ordered Zn₀.₂₅Cd₀.₇₅Te (I4̄2m); PBEsol; computed minimum direct band gap: 0.753 eV
AgCuAl2O4 (P-6m2), -3.6% biaxial strain in the (0001) plane; M06-SX; computed minimum direct band gap: 3.832 eV
PbSnSeTe (Amm2), (010) plane strained biaxially by +2%, remaining dimensions unchanged; LDA (remark: doubtful: the gap is so narrow that the bands may be crossed or inverted); computed minimum direct band gap: 0.584 eV
ScInW₂O₈ (P3̄m1), at a pressure of 6 GPa; HSE06; computed minimum direct band gap: 3.463 eV
tin(II) oxalate (C2/c); HSE06; computed minimum direct band gap: 3.821 eV
CuPt-ordered Ga₀.₅Al₀.₅As, -0.75% (0001) biaxial strain; r2SCAN; computed minimum direct band gap: 1.413 eV
Ga2Al3P5 (I-4m2); HSE06; computed minimum direct band gap: 2.305 eV
cassiterite (tin dioxide), (110) plane strained biaxially by -3%, remaining dimensions unchanged; HSE06; computed minimum direct band gap: 3.588 eV [measured: unstrained SnO2 (P42/mnm): band gap = 3.6 eV (bulk)]
InTaF₆ (R3̄m); LDA; computed minimum direct band gap: 3.160 eV
ordered In₀.₂₅Ga₀.₇₅P₀.₅Sb₀.₅ (P4̄m2), with the lattice vectors of InGa₃P₂As₂; HSE06; computed minimum direct band gap: 0.649 eV
3R-molybdenum diselenide (R3m), -1.2% (0001) biaxial strain; GFN1-xTB (tight binding) (remark: doubtful: it relaxed to a cell whose proportions differ from the given one's by over 8%); computed minimum direct band gap: 1.327 eV [measured: unstrained MoSe2 (2H, P63/mmc): smallest direct gap = 1.6 eV]
zinc-blende indium phosphide, +2% (110) biaxial strain; r2SCAN; computed minimum direct band gap: 0.720 eV [measured: unstrained InP (sphalerite, F-43m): band gap = 1.35 eV (at Γ)]
K₃SeH (Pm3̄m); HSE06; computed minimum direct band gap: 3.846 eV
Pb₃Hf₂ZrO₉ (P3m1); HSE06; computed minimum direct band gap: 4.189 eV
boron trichloride (P6₃/m), at a pressure of 2 GPa; HSE06+D3; computed minimum direct band gap: 6.340 eV
Mg3CdO4 (P-6m2), on the lattice of Mg3ZnO4; CAM-B3LYP; computed minimum direct band gap: 6.473 eV
ordered Mg₀.₂₅Cd₀.₇₅S₀.₅Se₀.₅ (R3m); CAM-B3LYP+SOC; computed minimum direct band gap: 4.201 eV
Mg2ZnO3 (Immm); PBEsol; computed minimum direct band gap: 3.515 eV
IrSbP (P21/c), -1.5% biaxial strain in the (001) plane; LDA; computed minimum direct band gap: 0.952 eV
GeSi₂ (I4₁/amd), -1% strain applied along the [100] axis; r2SCAN; computed minimum direct band gap: 0.621 eV
boron monoselenide (R3̄m); optPBE-vdW; computed minimum direct band gap: 2.991 eV
ZnN6 (P21/c); HSE06+D3(BJ); computed minimum direct band gap: 5.335 eV
ordered Mg₀.₂₅Hg₀.₅Zn₀.₂₅Te (Pmm2), with the lattice vectors of CdHg₂ZnTe₄; HSE06; computed minimum direct band gap: 1.091 eV
tungstenite (tungsten disulfide) (P6₃/mmc); LDA (VWN); computed minimum direct band gap: 1.746 eV [measured: smallest direct gap = 1.97 eV (roughly, as the A exciton's energy, at an unstated temperature, by spectroscopic ellipsometry, on exfoliated multilayer flakes)]